TiV2Ge2 (space group P4/mbm) by PBEsol → D(E) averaged from about 0.4 eV below to about 0.4 eV above E$_F$ 0.616 states/eV per atom
Ba$_3$TaN$_3$ (space group Cmcm, #63) by BLYP → calculated energy gap 0.55 eV
Pb$_4$SnS$_5$ (space group I4/m, #87), (1 0 0) slab, slab thickness = 13.9 Å by LDA → valence band maximum below the vacuum level 4.50 eV
Ag$_5$Te$_2$Se (space group C2/c, #15) by HSE03 → calculated energy gap 0.00 eV
YNbO$_4$ (space group P2/c, #13), Zr$_{\mathrm{Nb}}$ center, site fraction 1/4 by HSE06 → calculated widest band gap in the vicinity of the Fermi level 4.212 eV, calculated energy separation between the highest filled and lowest empty states 0.470 eV, total spin moment m$_s$ of the cell 1 μB, largest local magnetic moment (spin contribution) 0.296 μB; vs observed: undoped YNbO4 (C2/c): band gap 4.1 eV (powder, absorption edge and luminescence excitation)
Ca$_2$RuPt$_3$Si$_4$ (space group P-4m2, #115), Ca$_{\mathrm{Si}}^{0}$ center (site 2 of 3), simulation box of 40 atoms by r²SCAN → D(E) averaged from about 0.4 eV below to about 0.4 eV above E$_F$ 0.353 states/eV per atom
MnCo2Ge (space group Fm-3m), Cu substituting for Ge, 1 in 8 by PBEsol → energy of substitution 1.41 eV
In$_2$GaTeSe$_2$ (space group Cm, #8), sheet, 2-layer stack by LDA (remark: doubtful) → electron affinity χ 4.39 eV
BaPdAlSi2 (barium palladium aluminum silicide) (space group I-4m2), (100)-oriented surface, 4.3 Å thin film by PET-OMAD-S (machine-learned potential) → surface energy γ 0.85 J/m2
SrMg5 (space group P4/mmm), neutral Sr vacancy, 54-atom cell, Mg-rich by BLYP (remark: doubtful: it includes the strain energy of another functional's geometry) → energy of formation 0.63 eV
1T-HfTe2 (space group P-3m1), Ge substituting for Te, 1 in 18 by rev-vdW-DF2 (remark: doubtful) → D(E) averaged from about 0.4 eV below to about 0.4 eV above E$_F$ 0.327 states/eV per atom
InSbS$_4$ (space group P2/m, #10) by r²SCAN+rVV10 → formation energy from the elements -0.46 eV atom⁻¹
Nb$_4$ZnSnC$_2$ (space group P-6m2, #187), (11-20) slab, slab thickness = 7.9 Å by N12 → D(E) averaged from about 0.2 eV below to about 0.2 eV above E$_F$ 0.697 states/eV per atom
ordered Cd$_{0.2}$Hg$_{0.8}$Se$_{0.8}$Te$_{0.2}$ (space group I-4m2, #119), (1 0 0) slab, slab thickness = 6.6 Å by r²SCAN → calculated minimum direct band gap 0.718 eV
Ti$_2$Au$_3$ (space group P4/nmm, #129), (1 0 0) slab, slab thickness = 11.8 Å by r²SCAN (remark: doubtful) → workfunction 4.11 eV
KFe$_2$Se$_3$ (space group Cmcm, #63) by PBEsol → magnetic moment per atom 0.07 μB/atom
Tl$_4$ZrS$_4$ (space group C2/m, #12), Zn$_{\mathrm{Tl}}$ center (4-fold site), site fraction 1/12 by r²SCAN (remark: doubtful: the k-mesh, or the interpolation on it, may be too coarse) → total spin moment m$_s$ of the cell 0.332 μB, largest local magnetic moment (spin contribution) 0.014 μB
PdNiSn (space group P-62m), (10-10) surface, 6.1 Å film by SG4 (remark: doubtful: it includes the strain energy of another functional's geometry) → surface energy γ 1.63 J/m2
MgVO$_2$ (space group I4$_1$/amd, #141), Sr$_{\mathrm{Mg}}$ center, site fraction 1/8 by r²SCAN → lattice parameter along the a axis 6.131 Å, lattice constant c 8.597 Å, average distance from the dopant site to its 6 nearest neighbors 2.300 Å, per-atom volume change ΔV/V$_0$ 5.190 %
CsHg$_2$GaTe$_4$ (space group I222, #23), P$_{\mathrm{Te}}$ center, site fraction 1/16 by r²SCAN → calculated widest band gap in the vicinity of the Fermi level 0.874 eV, calculated energy separation between the highest filled and lowest empty states 0.874 eV
Pd$_5$Au$_2$Ag (space group Pbam, #55), Ag$_{\mathrm{Au}}^{0}$ center, 32 atoms per supercell, pure elements as reference by PBEsol → energy of formation 0.13 eV
L12 Ni$_3$Sn (space group Pm-3m, #221), vanadium on the Ni site, site fraction 1/24 by r²SCAN → lattice parameter along the a axis 3.704 Å, average distance from the dopant site to its 12 nearest neighbors 2.638 Å, per-atom volume change ΔV/V$_0$ 1.291 %
La$_7$Ni$_{16}$ (space group Fmm2, #42), Pt$_{\mathrm{Ni}}$ center (6-fold site), site fraction 1/32 by PBEsol → energy of substitution -1.20 eV
HfCuGe$_2$ (space group P4/nmm, #129), Ti$_{\mathrm{Hf}}$ center, site fraction 1/8 by HSE06 → energy of substitution 0.45 eV
Zr$_2$TiPtSi$_4$ (space group Pm, #6), Zr$_{\mathrm{Ti}}^{0}$ center, 32 atoms per supercell, pure elements as reference by PBEsol → energy of formation 0.08 eV
SrGaAlS$_4$ (space group P4/nbm, #125), (1 0 1) slab, slab thickness = 9.2 Å by HSE06 → surface energy γ 0.68 J/m2
YGe2TaO8 (space group I-4m2) by SevenNet-l3i5 (machine-learned potential) → bulk elastic modulus 185 GPa
CaCu$_2$Zn$_3$ (space group P6/mmm, #191), V$_{\mathrm{Cu}}^{0}$ center, 36 atoms per supercell, pure elements as reference by r²SCAN → energy of formation 0.77 eV
NiAlS$_2$ (space group I-42d, #122), (1 1 0) slab, slab thickness = 3.7 Å by HSE06 (remark: doubtful: it includes the strain energy of another functional's geometry) → surface energy γ 0.29 J/m2
Np$_2$Ni$_2$In (space group P4/mbm, #127), (1 0 0) slab, slab thickness = 10.5 Å by rVV10 (remark: not the ground state) → workfunction 3.45 eV
Au$_3$In$_3$Sb (space group R-3, #148), (0001) slab, slab thickness = 11.2 Å by r²SCAN+D3(BJ)-ATM (remark: doubtful: it includes the strain energy of another functional's geometry) → surface energy γ 0.60 J/m2
IrAuSn$_4$, (101) film, ≈11-Å-thick layer, film plane {111} in the underlying cubic frame by r²SCAN → workfunction 4.28 eV